We ran PBE on a (10-10)-oriented surface of zirconium mononitride (ZrN) (P6₃/mmc) (8.2 Å thin film) (remark: doubtful: it includes the strain energy of another functional's geometry) and found that its surface energy is 1.52 J/m2.

When GaInSeTe (R3m) is calculated with PBE+D3(BJ), the volume is 29.5 Å³/atom.

We ran PET-MAD-S 1.6 (machine-learned potential) on Bi_W in MoTe₄W (P-6m2) (doped at 1 in 4, biaxially strained by -1.6% in the (0001) plane) (remark: doubtful: it includes the strain energy of another functional's geometry) and found that its substitution energy is 3.01 eV.

When a freestanding sheet of SSeW (P-3m1) (3L) is calculated with LDA, the cleavage energy is 0.20 J/m2.

We ran PBE on Li_Pd (next to 2 Pd, 8 Si and 4 Ti) in MoPd₂Si₄Ti (P4/mmm) (1 in every 8 substituted) and found that its density of states within about 0.4 eV of the Fermi level is 0.445 states/eV per atom.

We ran WC on MnVAlB2 (C2/m) and found that its density of states within about 0.4 eV of the Fermi level is 0.512 states/eV per atom.

We ran PBE on Pb₄S₂Se₃Sn (R-3m) and found that its computed smallest direct gap is 0.256 eV.

We ran HSE06@PBE on anatase hafnium dioxide(001) surface (I4₁/amd) (10.5 Å thin film) and found that its computed smallest direct gap is 5.645 eV. Experimentally, bulk HfO2 (monoclinic, P21/c) has a smallest direct gap of 5.61 eV (powder, 300 K, diffuse reflectance).